DFT results

- PrPd2Bi (space group Fm-3m, #225): r2SCAN formation energy per atom -0.7 eV atom⁻¹
- Li3Be2Si2 (space group R-3m, #166): r2SCAN formation energy per atom -0.1 eV atom⁻¹
- InSiTe3 (space group C2/m): rev-vdW-DF2 formation energy per atom -0.2 eV atom⁻¹
- NaInSe2 (space group Fdd2, #43): r2SCAN+rVV10 formation energy per atom -1.0 eV atom⁻¹
- MgTi2B2O2 (space group R-3m): r2SCAN formation energy per atom -2.1 eV atom⁻¹
- t-Te: r2SCAN+D4 formation energy per atom 0.1 eV atom⁻¹; vs measured: Te (amorphous): formation enthalpy = 2.7 kcal/mol (298 K, amorphous precipitate)
- Ba2BiF4 (space group R3m, #160): r2SCAN+rVV10 formation energy per atom -3.6 eV atom⁻¹
- NbOBr2F (space group Imm2, #44): rev-vdW-DF2 formation energy per atom -1.9 eV atom⁻¹
- TlNbOI4 (space group C2, #5): r2SCAN+rVV10 formation energy per atom -1.1 eV atom⁻¹
- La3Ga (space group Cmcm, #63): PBE formation energy per atom -0.3 eV atom⁻¹
- KH3TeO4 (space group P21): r2SCAN+rVV10 formation energy per atom -1.3 eV atom⁻¹
- AgCO2 (space group P21/c, #14): r2SCAN+D4 formation energy per atom -0.9 eV atom⁻¹; vs measured: formation enthalpy = -337 kJ/mol, or -0.872 eV per atom
- Na5AsS4F2 (space group Amm2): r2SCAN formation energy per atom -1.6 eV atom⁻¹
- BiInTe3 (space group R-3m, #166): r2SCAN+rVV10 formation energy per atom -0.3 eV atom⁻¹
- NaCaFeF6 (space group P3, #143): r2SCAN formation energy per atom -3.2 eV atom⁻¹
- TmPtGa (space group Pnma, #62): r2SCAN formation energy per atom -1.2 eV atom⁻¹